{"formula": "tetragonal Sr2ZnO2Cl2", "sg": "I4/mmm, No. 139", "xc": "SevenNet-l3i5 (machine-learned potential)", "Hill-averaged shear modulus GH [GPa]": 29.59, "polycrystalline Young's modulus (Hill) [GPa]": 75.17, "C11 [GPa]": 113.5, "C12 [GPa]": 72.57, "C13 [GPa]": 28.02, "C33 [GPa]": 58.25}
{"formula": "orthorhombic CoNiGeSi", "sg": "Pmn21, No. 31", "xc": "PET-OMat-S (machine-learned potential)", "Hill-averaged shear modulus GH [GPa]": 66.54, "polycrystalline Young's modulus (Hill) [GPa]": 175.5, "ν_VRH": 0.319, "isotropic aggregate VP [km/s]": 5.914, "isotropic aggregate VS [km/s]": 3.052, "elastic Debye temperature θD [K]": 436.2}
{"formula": "tetragonal CaZnCl4", "sg": "I41/a, No. 88", "xc": "PET-MAD-S 1.6 (machine-learned potential)", "Hill-averaged shear modulus GH [GPa]": 16.22, "polycrystalline Young's modulus (Hill) [GPa]": 43.21, "C11 [GPa]": 76.47, "C12 [GPa]": 34.20, "C13 [GPa]": 28.26, "C33 [GPa]": 56.36}
{"formula": "monoclinic aluminum vanadate", "sg": "C2/m, No. 12", "xc": "DFT (PBEsol)", "Hill-averaged shear modulus GH [GPa]": 83.16, "polycrystalline Young's modulus (Hill) [GPa]": 214.7, "ν_VRH": 0.291, "isotropic aggregate VP [km/s]": 8.726, "isotropic aggregate VS [km/s]": 4.741, "elastic Debye temperature θD [K]": 716.5}
{"formula": "tetragonal RhNi3", "sg": "I4/mmm, No. 139", "xc": "PET-OMat-S (machine-learned potential)", "Hill-averaged shear modulus GH [GPa]": 91.08, "polycrystalline Young's modulus (Hill) [GPa]": 237.2, "C11 [GPa]": 270.3, "C12 [GPa]": 164.6, "C13 [GPa]": 162.6, "C33 [GPa]": 278.1}
{"formula": "tetragonal BaCdPt2Al", "sg": "I-4m2, No. 119", "xc": "SevenNet-l3i5 (machine-learned potential)", "Hill-averaged shear modulus GH [GPa]": 17.11, "polycrystalline Young's modulus (Hill) [GPa]": 47.73, "C11 [GPa]": 91.85, "C12 [GPa]": 65.29, "C13 [GPa]": 68.02, "C33 [GPa]": 93.90}
{"formula": "orthorhombic AlInGaAsP2", "sg": "C2221, No. 20", "xc": "PET-OMAD-S (machine-learned potential)", "Hill-averaged shear modulus GH [GPa]": 35.08, "polycrystalline Young's modulus (Hill) [GPa]": 90.19, "highest zone-center phonon frequency of the computed cell [cm⁻¹]": 412.7, "mixing energy relative to In2GaAsP2 and Al2GaAsP2 in the I-4m2 structure [meV atom⁻¹]": -0.393, "ν_VRH": 0.285, "HV (empirical estimate) [GPa]": 5.297}
{"formula": "rhombohedral Pb3MgS4", "sg": "R-3m, No. 166", "xc": "PET-MAD-S 1.6 (machine-learned potential)", "Hill-averaged shear modulus GH [GPa]": 29.22, "polycrystalline Young's modulus (Hill) [GPa]": 75.44, "C11 [GPa]": 89.27, "C12 [GPa]": 40.18, "C13 [GPa]": 46.27, "C33 [GPa]": 99.71}
{"formula": "triclinic Zn6Se2TeS3", "sg": "P1, No. 1", "xc": "SevenNet-0+D3(BJ) (machine-learned potential)", "Hill-averaged shear modulus GH [GPa]": 20.47, "polycrystalline Young's modulus (Hill) [GPa]": 55.59, "highest zone-center phonon frequency of the computed cell [cm⁻¹]": 266.6, "mixing energy relative to Zn3SeTe2 and Zn3SeS2 in the Cc structure [meV atom⁻¹]": 22.53, "ν_VRH": 0.358, "isotropic aggregate VP [km/s]": 4.347}
{"formula": "K2TlIn3Br6", "sg": "C2", "xc": "PET-OMat-S (machine-learned potential)", "Hill-averaged shear modulus GH [GPa]": 6.28, "polycrystalline Young's modulus (Hill) [GPa]": 16.55, "highest zone-center phonon frequency of the computed cell [cm⁻¹]": 112.1, "mixing energy relative to KTl2Br3 and KIn2Br3 in the Immm structure [meV atom⁻¹]": 0.029, "ν_VRH": 0.318, "isotropic aggregate VP [km/s]": 2.415}
{"formula": "rhombohedral Ba2AuAs", "sg": "R3m, No. 160", "xc": "DFT (PBEsol)", "Hill-averaged shear modulus GH [GPa]": 13.04, "polycrystalline Young's modulus (Hill) [GPa]": 33.79, "relative energy E_rel (reference: Fm-3m structure) [meV atom⁻¹]": 109.9, "ν_VRH": 0.296, "isotropic aggregate VP [km/s]": 2.673}
{"formula": "rhombohedral Na3Ag3Sb2", "sg": "R-3m, No. 166", "xc": "MACE-MPA-0 (machine-learned potential)", "Hill-averaged shear modulus GH [GPa]": 12.88, "polycrystalline Young's modulus (Hill) [GPa]": 33.67, "C11 [GPa]": 47.85, "C12 [GPa]": 17.39, "C13 [GPa]": 18.37, "C33 [GPa]": 59.08}
{"formula": "Cu2CdSnSe2S2", "sg": "Fmm2", "xc": "MACE-MPA-0 (machine-learned potential)", "Hill-averaged shear modulus GH [GPa]": 18.90, "polycrystalline Young's modulus (Hill) [GPa]": 50.86, "highest zone-center phonon frequency of the computed cell [cm⁻¹]": 290.5, "mixing energy relative to Cu2CdSnSe4 and Cu2CdSnS4 in the I-42m structure [meV atom⁻¹]": 1.777, "ν_VRH": 0.346, "isotropic aggregate VP [km/s]": 3.950}
{"formula": "orthorhombic ZnSiSbAs", "sg": "I212121, No. 24", "xc": "PET-MAD-S 1.6 (machine-learned potential)", "Hill-averaged shear modulus GH [GPa]": 36.69, "polycrystalline Young's modulus (Hill) [GPa]": 91.34, "highest zone-center phonon frequency of the computed cell [cm⁻¹]": 359.5, "mixing energy relative to ZnSiAs2 and ZnSiSb2 in the I-42d structure [meV atom⁻¹]": 36.52, "ν_VRH": 0.245, "isotropic aggregate VP [km/s]": 4.694}
{"formula": "hexagonal SrCuAg", "sg": "P-6m2, No. 187", "xc": "PET-OMat-S (machine-learned potential)", "Hill-averaged shear modulus GH [GPa]": 17.60, "polycrystalline Young's modulus (Hill) [GPa]": 46.14, "C11 [GPa]": 71.96, "C12 [GPa]": 40.97, "C13 [GPa]": 27.80, "C33 [GPa]": 45.64}
{"formula": "tetragonal BaPtIn5", "sg": "P4/mmm, No. 123", "xc": "HSE06 hybrid DFT", "Hill-averaged shear modulus GH [GPa]": 33.68, "polycrystalline Young's modulus (Hill) [GPa]": 83.01, "C11 [GPa]": 106.6, "C12 [GPa]": 24.59, "C13 [GPa]": 28.65, "C33 [GPa]": 89.36}
{"formula": "orthorhombic LaGaOTe2", "sg": "Pca21, No. 29", "xc": "SevenNet-l3i5 (machine-learned potential)", "Hill-averaged shear modulus GH [GPa]": 16.82, "polycrystalline Young's modulus (Hill) [GPa]": 44.08, "ν_VRH": 0.310, "isotropic aggregate VP [km/s]": 3.166, "isotropic aggregate VS [km/s]": 1.662, "elastic Debye temperature θD [K]": 186.4}
{"formula": "tetragonal MgCuZnCdSe4", "sg": "I-4, No. 82", "xc": "MACE-MPA-0 (machine-learned potential)", "Hill-averaged shear modulus GH [GPa]": 16.01, "polycrystalline Young's modulus (Hill) [GPa]": 42.97, "highest zone-center phonon frequency of the computed cell [cm⁻¹]": 242.9, "mixing energy relative to MgCuZn2Se4 and MgCuCd2Se4 in the I-42m structure [meV atom⁻¹]": 0.085, "ν_VRH": 0.342, "isotropic aggregate VP [km/s]": 3.776}
{"formula": "tetragonal Zr2TiSb", "sg": "P4/mmm, No. 123", "xc": "SevenNet-l3i5 (machine-learned potential)", "Hill-averaged shear modulus GH [GPa]": 20.46, "polycrystalline Young's modulus (Hill) [GPa]": 57.80, "C11 [GPa]": 127.6, "C12 [GPa]": 97.01, "C13 [GPa]": 105.8, "C33 [GPa]": 124.0}
{"formula": "Y6Pt3Al2Ga", "sg": "C2", "xc": "PET-OMat-S (machine-learned potential)", "Hill-averaged shear modulus GH [GPa]": 21.21, "polycrystalline Young's modulus (Hill) [GPa]": 58.23, "highest zone-center phonon frequency of the computed cell [cm⁻¹]": 283.2, "ν_VRH": 0.372, "isotropic aggregate VP [km/s]": 3.765, "isotropic aggregate VS [km/s]": 1.698}
{"formula": "orthorhombic Mg2PtAg", "sg": "Cmmm, No. 65", "xc": "PET-MAD-S 1.6 (machine-learned potential)", "Hill-averaged shear modulus GH [GPa]": 30.54, "polycrystalline Young's modulus (Hill) [GPa]": 82.61, "ν_VRH": 0.353, "isotropic aggregate VP [km/s]": 3.897, "isotropic aggregate VS [km/s]": 1.859, "elastic Debye temperature θD [K]": 244.4}
{"formula": "rhombohedral Hf2FeZn3", "sg": "R-3m, No. 166", "xc": "MACE-MPA-0 (machine-learned potential)", "Hill-averaged shear modulus GH [GPa]": 54.87, "polycrystalline Young's modulus (Hill) [GPa]": 141.8, "C11 [GPa]": 175.9, "C12 [GPa]": 96.33, "C13 [GPa]": 70.56, "C33 [GPa]": 198.4}
{"formula": "trigonal Sn4Ge7Si", "sg": "P3m1, No. 156", "xc": "GFN1-xTB (tight binding)", "Hill-averaged shear modulus GH [GPa]": 17.12, "polycrystalline Young's modulus (Hill) [GPa]": 46.97, "C11 [GPa]": 79.77, "C12 [GPa]": 49.34, "C13 [GPa]": 45.86, "C33 [GPa]": 113.6}
{"formula": "rhombohedral KMg2Cd2As3", "sg": "R-3m, No. 166", "xc": "PET-OMat-S (machine-learned potential)", "Hill-averaged shear modulus GH [GPa]": 20.90, "polycrystalline Young's modulus (Hill) [GPa]": 51.87, "C11 [GPa]": 77.10, "C12 [GPa]": 29.58, "C13 [GPa]": 12.58, "C33 [GPa]": 49.37}
{"formula": "PtCd2", "sg": "Cmcm", "xc": "PET-OMAD-S (machine-learned potential)", "Hill-averaged shear modulus GH [GPa]": 32.76, "polycrystalline Young's modulus (Hill) [GPa]": 90.16, "ν_VRH": 0.376, "isotropic aggregate VP [km/s]": 3.534, "isotropic aggregate VS [km/s]": 1.574, "elastic Debye temperature θD [K]": 203.3}
{"formula": "Y8Ru2CoNi", "sg": "P422", "xc": "MACE-MPA-0 (machine-learned potential)", "Hill-averaged shear modulus GH [GPa]": 19.47, "polycrystalline Young's modulus (Hill) [GPa]": 52.63, "highest zone-center phonon frequency of the computed cell [cm⁻¹]": 175.3, "mixing energy relative to Y4RuCo and Y4RuNi in the I422 structure [meV atom⁻¹]": -2.272, "ν_VRH": 0.351}
{"formula": "orthorhombic MoNi3", "sg": "Pmmm, No. 47", "xc": "PET-OMat-S (machine-learned potential)", "Hill-averaged shear modulus GH [GPa]": 93.94, "polycrystalline Young's modulus (Hill) [GPa]": 245.8, "ν_VRH": 0.308, "isotropic aggregate VP [km/s]": 5.980, "isotropic aggregate VS [km/s]": 3.149, "elastic Debye temperature θD [K]": 458.9}
{"formula": "orthorhombic Mg5HgO6", "sg": "Amm2, No. 38", "xc": "PET-MAD-S 1.6+D3(BJ) (machine-learned potential)", "Hill-averaged shear modulus GH [GPa]": 44.77, "polycrystalline Young's modulus (Hill) [GPa]": 120.4, "ν_VRH": 0.345, "isotropic aggregate VP [km/s]": 6.246, "isotropic aggregate VS [km/s]": 3.041, "elastic Debye temperature θD [K]": 444.9}
{"formula": "LaIrAsO", "sg": "P4/nmm", "xc": "MACE-MPA-0 (machine-learned potential)", "Hill-averaged shear modulus GH [GPa]": 53.69, "polycrystalline Young's modulus (Hill) [GPa]": 139.7, "C11 [GPa]": 212.1, "C12 [GPa]": 99.04, "C13 [GPa]": 77.35, "C33 [GPa]": 146.4}
{"formula": "tetragonal Cu2TlAlS4", "sg": "I-42m, No. 121", "xc": "PET-OMAD-S (machine-learned potential)", "Hill-averaged shear modulus GH [GPa]": 26.38, "polycrystalline Young's modulus (Hill) [GPa]": 70.74, "C11 [GPa]": 95.97, "C12 [GPa]": 64.87, "C13 [GPa]": 63.60, "C33 [GPa]": 91.61}
{"formula": "tetragonal hafnium oxide", "xc": "DFT (PBEsol)", "Hill-averaged shear modulus GH [GPa]": 77.74, "polycrystalline Young's modulus (Hill) [GPa]": 207.2, "C11 [GPa]": 401.6, "C12 [GPa]": 244.9, "C13 [GPa]": 70.59, "C33 [GPa]": 339.1, "measured": "HfO2 (P21/c): shear modulus = 109.2 GPa (powder, sonic resonance at room temperature); HfO2 (monoclinic, P21/c): Young's modulus = 240 GPa (298 K)"}
{"formula": "hexagonal PtCu5", "sg": "P-62m, No. 189", "xc": "EAM (force field)", "Hill-averaged shear modulus GH [GPa]": 53.76, "polycrystalline Young's modulus (Hill) [GPa]": 143.4, "C11 [GPa]": 236.7, "C12 [GPa]": 129.6, "C13 [GPa]": 78.69, "C33 [GPa]": 253.4}